Experiment gives Cu2MnSnS4 (I-42m) an ordered moment of 4.28 μB (single crystal, for Mn, 2 K, single-crystal neutron diffraction). We ran HISS on kesterite-type copper manganese tin sulfide (remark: not the ground state) and found that its largest on-site spin moment is 4.392 μB.
When CoAl4 (R-3m) is calculated with DFT-PBEsol, the DOS within ~0.2 eV of E_F is 0.485 states/eV per atom, the spin polarization near the Fermi level is -15.76 % and the largest on-site spin moment is 0.582 μB.
When TiV6Ga (Amm2) is calculated with DFT (r2SCAN), the formation energy from the elements is -0.1 eV per atom.
When Y2IrIn (P4/mmm) is calculated with AM05, the atomic volume is 23 Å³/atom.
We ran HSE12 on CrRh (P4/mmm) and found that its atomic volume is 12 Å³/atom.
We ran r2SCAN+D3(BJ)-ATM on AuAlSe2 (I-42d) and found that its formation energy from the elements is -0.5 eV per atom.
We ran DFT-PBEsol on palmierite-type Ba3Nb2O8 (R-3m) (-2% biaxial strain in the (10-10) plane) and found that its frequency of the lowest Γ-point optical mode (negative values denote imaginary frequencies) is -63.30 cm^-1, its average electronic part of the relative permittivity is 3.925 and its directionally averaged long-wavelength refractive index is 1.981.
When Cu5InTe (P4/mmm) (cell parameters taken from Ni5InTe) is calculated with DFT (r2SCAN), the DOS within ~0.2 eV of E_F is 0.261 states/eV per atom.
When Ga3AlNSb3 (Cm) is calculated with vdW-DF-cx, the DOS within ~0.2 eV of E_F is 0.177 states/eV per atom.
When Nb5CN4 (P-6m2) is calculated with DFT-PBEsol, the atomic volume is 11 Å³/atom.
When CuPbAsO4 (P-1) is calculated with DFT (r2SCAN) (remark: without LO-TO splitting), the highest optical phonon frequency at Γ is 821 cm^-1.
We ran DFT-PBEsol on CsI2 (C2/m) and found that its calculated density is 4.118 g/cm^3, its mean nearest-neighbor separation is 3.296 Å, its cell length a is 7.206 Å, its lattice parameter b is 7.204 Å, its lattice parameter c is 12.54 Å and its ∠(a, c) of the conventional cell is 106.7 °.
We ran PBE0 on Tl2TeSeO6F2 (Pm) (remark: doubtful: it includes the strain energy of another functional's geometry) and found that its energy relative to the composition-weighted average of TlSeO3F and TlTeO3F in their P21/m forms is -1.376 meV per atom.
When Cu2HgSiSeTe3 (Cm) (uniaxial strain ε = -2.4% along [100]) is calculated with AM05, the strain-induced change in total energy is 2.952 meV per atom and the applied uniaxial stress (σ > 0 for tension) is -1.432 GPa.
When Th4N4ClF3 (Cm) is calculated with DFT-PBEsol, the atomic volume is 18 Å³/atom.
We ran hybrid DFT (HSE06) on Ag2HgGeTe4 (I-4) (-1.5% equibiaxial strain in (001)) and found that its calculated smallest valence-to-conduction band gap at the same k-point is 0.546 eV, its strain-induced change in total energy is 1.971 meV per atom and its average in-plane stress (tensile positive) is -0.640 GPa.